compound  space group  case  measured  method  result
Sr41Zn19  P2/m  -  -  r2SCAN  magnetic moment per atom 0.0 Bohr magnetons per atom
rubidium iridium silicide (RbIr2Si2)  I4/mmm  -  -  r2SCAN  formation energy per atom -0.5 eV/atom
calcium indium silicide (Ca5InSi2)  I4/mcm  -  -  r2SCAN  mean atomic volume 29 Å³ per atom
HgZr2O4F2  C2/m  -  -  r2SCANh  calculated minimum vertical gap between the valence and conduction bands 4.99 eV; mass per unit volume 6.16 g/cm3; energy above the convex hull of competing phases 18 meV per atom
rubidium chromium oxide (Rb2CrO3)  Pbcn  -  -  r2SCAN+U  mean atomic volume 17 Å³ per atom
KIF4  I4/mcm  -  -  r2SCAN  mean atomic volume 19 Å³ per atom
cesium rhodium tin sulfide (CsRhSn2S6)  P-31m  -  -  PBE  calculated band gap 1.8 eV
magnesium titanium molybdenum nitride (Mg3Ti4Mo2N9)  I41/a  -  -  r2SCAN  magnetic moment per atom 0.0 Bohr magnetons per atom
WC  R-3m  -  -  r2SCAN  magnetic moment per atom 0.0 Bohr magnetons per atom
Sm-Mg-Rh compound SmMg3Rh4  P4/mmm  -  -  r2SCAN  mean atomic volume 16 Å³ per atom
bismuth gallium oxide (Bi2GaO6)  P42/mnm  -  -  r2SCAN  formation energy per atom -1.2 eV/atom
FeVO(PO4)  C2/c  -  -  PBE+U  magnetic moment per atom 0.0 Bohr magnetons per atom
Ti-Mn-Zn-Ga compound TiMn4ZnGa2  I41/amd  -  -  PBEsol  mean atomic volume 13 Å³ per atom
lutetium ruthenium boride (LuRuB2)  Pnma  -  -  r2SCAN  formation energy per atom -0.7 eV/atom
CrVCl2F4  C2/c  -  -  r2SCAN+U  formation energy per atom -2.5 eV/atom
VOF  Pmn21  -  -  r2SCAN+rVV10  maximum on-site magnetic moment 1.52 Bohr magnetons; saturation magnetisation μ_0M_s 0.72 T; lowest energy among non-FM spin configurations, referenced to FM 4 meV per magnetic atom
lithium niobium oxide (Li3NbO4)  Pmn21  -  -  HSE06  calculated minimum vertical gap between the valence and conduction bands 7.11 eV
zirconium manganese germanide (ZrMnGe)  P-62m  -  -  r2SCAN  mean atomic volume 17 Å³ per atom
indium tin iodide (InSnI3)  R3c  -  -  HSE06  calculated minimum vertical gap between the valence and conduction bands 1.73 eV
cobalt chromium vanadium oxide (CoCrVO7)  P1  -  -  r2SCAN+U  mean atomic volume 13 Å³ per atom
lithium strontium magnesium nitride (LiSr2Mg2N3)  P3m1  -  -  r2SCAN  calculated minimum vertical gap between the valence and conduction bands 1.76 eV
copper zirconium niobium sulfide (CuZrNb2S6)  P63/mcm  spin-restricted  -  r2SCAN+rVV10  mass per unit volume 4.91 g/cm3; E_coh 5.45 eV/atom; DOS at E_F 0.85 per eV per atom
hafnium oxide (HfO2)  Pmn21  -  HfO2 (P21/c): volume 11.53 Å³/atom (diffraction)  r2SCAN  mean atomic volume 11 Å³ per atom
copper zinc oxide (Cu2ZnO3)  I-4m2  -  -  r2SCAN  mean atomic volume 11 Å³ per atom